Calculated properties

1. Sc4InN5 (Immm), (010) surface, 6.8 Å film: DFT-PBEsol theoretical electronic band gap 0.6 eV
2. zinc blende HgSe (110) (F-43m), 8.7 Å film: DFT (r2SCAN) IP 5.5 eV [measured: HgSe (F-43m): ionisation energy = 5.8 eV (photoelectric threshold)]
3. YBiO4 (I4_1/amd), barium substitutional on yttrium (Ba_Y), 1 in 4: revTPSS (remark: doubtful) total spin magnetic moment of the cell 0.333 μB, largest single-site spin moment (m_max) 0.073 μB
4. ZrTiO4 (110) (Pmc2_1), 7.2 Å film: DFT-PBE surface energy 0.4 J m-2
5. AuCuSn2 (10-10) (P-3m1), 7.5 Å film: DFT-PBE work function 4.2 eV
6. wurtzite AlAs (P6_3mc), tin substitutional on aluminum (Sn_Al), 1 in 24: PET-OMat-S (machine-learned potential) ΔE_sub 1.2 eV
7. Hf4SeS7, atomically thin sheet: MACE-MPA-0+D3(BJ) (machine-learned potential) heat of formation -1.6 eV per atom
8. MgGeN2 (R3m): DFT (LDA) theoretical electronic band gap 0.2 eV [measured: MgGeN2 (Pna21): band gap = 4.28 eV (film, optical transmittance)]